Calculated properties

With GGA-PBEsol, we obtain for cubic VIrPb (#216) (remark: doubtful) an orientationally averaged electronic relative permittivity εr,∞ of 36.65, an average κL at 300 K of 3.377 W/m·K, an average κL at 300 K (isotopically pure) of 3.380 W/m·K and a zero-frequency electronic refractive index (directional average) of 6.054.
Calculations on hexagonal ordered NbSe0.75S0.25 (#187) with r2SCAN meta-GGA yield a lattice constant a of 6.828 Å, a lattice constant c of 3.456 Å, a mass density of 7.623 g/cm³, an average distance from each atom to its closest neighbor of 2.552 Å, a d_min(Se–first shell) of 2.641 Å and a largest Se–ligand distance in the first coordination shell of 2.702 Å.
Calculations on monoclinic ordered Sn0.25Si0.125Ge0.625 (#8) ((001)-plane biaxial strain: +3%) with GGA-PBEsol yield a strain energy per atom of 15.52 meV atom⁻¹ and a ⟨σ∥⟩ (tension positive) of 3.192 GPa.
Calculations on RhNiSb (P4/nmm) with GGA-PBEsol yield an elastic constant C33 of 291.1 GPa, an elastic constant C44 of 35.45 GPa, an orientationally averaged unscreened plasma frequency of 3.247 eV, an ωp (basal plane) of 3.429 eV, an unscreened plasma frequency along c of 2.848 eV and a ρ0λ averaged over transport directions of 30.85 10⁻¹⁶ Ω m².
Calculations on orthorhombic YLuCo2C2 (#69) with GGA-PBEsol yield a density of electronic states g(E) within roughly 0.4 eV on either side of the Fermi level of 0.655 states/eV per atom, a spin polarization near EF of -23.05 %, an arithmetic mean of the Voigt and Reuss shear moduli of 66.57 GPa, an isotropic Young's modulus in the Voigt–Reuss–Hill (VRH) scheme of 174.7 GPa, a maximum zone-centre vibrational frequency of the computational cell of 878.4 cm-1 and a maximum atom-resolved spin moment of 0.372 Bohr magnetons.
With DFT-LDA, we obtain for monoclinic ordered In0.5Ga0.5Te0.25Se0.5S0.25 (#8) (remark: doubtful: it includes the strain energy of another functional's geometry) an enthalpy of mixing ΔH_mix from the Cm end members In4TeSe2S and Ga4TeSe2S of 7.649 meV atom⁻¹.
Calculations on orthorhombic ordered Sn0.5Ge0.25Si0.25O2 (#65) with GGA-PBEsol yield a directional harmonic mean hole mass ⟨1/mh*⟩⁻¹ of 1.364 m₀, an arithmetic mean of the Voigt and Reuss shear moduli of 116.6 GPa, an isotropic Young's modulus in the Voigt–Reuss–Hill (VRH) scheme of 298.4 GPa, a Poisson's ratio (Voigt–Reuss–Hill average) of 0.280 and an isotropic aggregate VP of 7.825 km s⁻¹.
With HSE06 hybrid DFT, we obtain for orthorhombic WAl (#63) a volume of 15.1 Å3/atom.
Calculations on monoclinic ordered HgSe0.75Te0.25 (#8) with PET-MAD-S 1.6 (machine-learned potential) (remark: without LO-TO splitting) yield a maximum zone-center phonon frequency (no LO-TO splitting) of 170 cm-1.
Calculations on Ba2MgIn3 (Cm) with r2SCAN meta-GGA yield a volume of 33.1 Å3/atom.
With MACE-MPA-0 (machine-learned potential), we obtain for tetragonal TiVGe (#139) (+1% uniaxial deformation along [100]) a volume of 15.2 Å3/atom.
With GGA-PBEsol, we obtain for tetragonal PdNiAuSn (#119) a ρ0λ averaged over transport directions of 8.149 10⁻¹⁶ Ω m², a product of resistivity and electron mean free path in the ab plane of 8.393 10⁻¹⁶ Ω m², a c-axis resistivity scaling figure of merit (ρ0λ) of 7.701 10⁻¹⁶ Ω m², a Poisson's ratio (Voigt–Reuss–Hill average) of 0.437, an isotropic aggregate VP of 3.918 km s⁻¹ and a speed of sound (shear waves, polycrystal) of 1.309 km s⁻¹.
With r2SCAN meta-GGA, we obtain for K3TaSe3S (Cm) (remark: without LO-TO splitting) a maximum zone-center phonon frequency (no LO-TO splitting) of 431 cm-1.
With DFT-LDA, we obtain for fluorite-type CoSi2 (#225) a volume of 12.3 Å3/atom. Experiment gives it a volume of 12.87 Å³/atom (diffraction).
With PET-OMat-S (machine-learned potential), we obtain for hexagonal Ga2AlAs3 (#186) a volume of 23.7 Å3/atom.
With r2SCAN meta-GGA, we obtain for Cd2HfZn3 (P4/mmm) a mass density of 9.403 g/cm³, an average distance from each atom to its closest neighbor of 2.854 Å, a lattice constant a of 3.110 Å, a lattice constant c of 10.95 Å and a mean distance between the cadmium site and the 14 closest atoms of 3.040 Å.
With PET-OMat-S+D3(BJ) (machine-learned potential), we obtain for trigonal ordered Cs0.5K0.5CdAs (#164) a bulk modulus B of 27 GPa.
With GGA-PBEsol, we obtain for trigonal NbGaF6 (#149) an orientationally averaged electronic relative permittivity εr,∞ of 2.522, a zero-frequency electronic refractive index (directional average) of 1.588 and a lowest zone-centre optic mode frequency (negative when imaginary) of 26.01 cm-1.
With GFN1-xTB (tight binding), we obtain for GeSi2 (Imma) (+1% uniaxial strain along [010]) a calculated minimum vertical band gap of 0.678 eV.
With HSE06 hybrid DFT, we obtain for trigonal ordered Ga0.25Al0.75As0.75Sb0.25 (#156) (+2.4% equibiaxial strain in (0001), other strain components zero) an average distance from each atom to its closest neighbor of 2.514 Å, a d_min(Sb–first shell) of 2.621 Å and a largest Sb–ligand distance in the first coordination shell of 2.687 Å.
With r2SCAN meta-GGA, we obtain for monoclinic MgAgAl4 (#12) (+2.4% equibiaxial strain in (001), other strain components zero) an average distance from each atom to its closest neighbor of 2.879 Å, a d_min(Al–first shell) of 2.867 Å and a largest Al–ligand distance in the first coordination shell of 3.139 Å.
With r2SCAN meta-GGA, we obtain for tetragonal SrTi2Ir3 (#123) a density of electronic states g(E) within roughly 0.2 eV on either side of the Fermi level of 0.558 states/eV per atom.
Calculations on CsCl-type CoAl ((111)-plane biaxial strain: +1%) with GGA-PBEsol (remark: without LO-TO splitting) yield a maximum zone-center phonon frequency (no LO-TO splitting) of 345 cm-1.
With PET-OMAD-S (machine-learned potential), we obtain for tetragonal ordered NaIn0.5Ga0.5Se2 (#82) a volume of 28.0 Å3/atom.
With GGA-PBEsol, we obtain for monoclinic HfTiCN (#10) a lowest zone-centre optic mode frequency (negative when imaginary) of 121.3 cm-1, a λep of 0.458 and an electron mean free path λ (300 K) of 7.118 nm.
Calculations on trigonal CaAl2C2 (#164) (under 8 GPa pressure) with DFT-LDA yield a calculated minimum vertical band gap of 1.885 eV.
Calculations on rhombohedral ordered MgAl1.5Ga0.5O4 (#166) with r2SCAN meta-GGA (remark: doubtful) yield a directional harmonic mean hole mass ⟨1/mh*⟩⁻¹ of 2.168 m₀.
Calculations on rhombohedral BaPbTe2 (#166) with r2SCAN meta-GGA yield a directional harmonic mean hole mass ⟨1/mh*⟩⁻¹ of 0.418 m₀, an arithmetic mean of the Voigt and Reuss shear moduli of 19.81 GPa, an isotropic Young's modulus in the Voigt–Reuss–Hill (VRH) scheme of 50.24 GPa, an elastic constant C11 of 60.31 GPa and an elastic constant C12 of 17.94 GPa.
Calculations on tetragonal V4GaGe (#123) with GGA-PBEsol yield an elastic constant C33 of 308.7 GPa, an elastic constant C44 of 110.2 GPa, an orientationally averaged unscreened plasma frequency of 3.093 eV, an ωp (basal plane) of 3.461 eV, an unscreened plasma frequency along c of 2.176 eV and a ρ0λ averaged over transport directions of 14.52 10⁻¹⁶ Ω m².
Calculations on trigonal In2AlNSb2 (#156) (under 2 GPa pressure) with PET-OMat-S (machine-learned potential) yield a volume of 25.7 Å3/atom.
Calculations on trigonal TiTa4NbC6 (#156) with rMS-RPBEl yield an E_form of -0.66 eV atom⁻¹.
Calculations on NaInP2Se3S3 (P1) with M08-SO yield a calculated Eg of 4.42 eV.